First-principles data

PBE run on baddeleyite-type TiO2 in P21/c, (001) surface, 9.9 Å film finished: E_vac − E_VBM = 7.74 eV; vs measured: TiO2 (P42/mnm): ionisation energy = 7.57 eV (single crystal, (001) face, UPS work function plus XPS valence-band edge)
LDA run on ZnO in F-43m, (110) surface, 6.5 Å film finished: E_vac − E_VBM = 6.43 eV; vs measured: ZnO (P63mc): ionisation energy = 8 eV (approximate)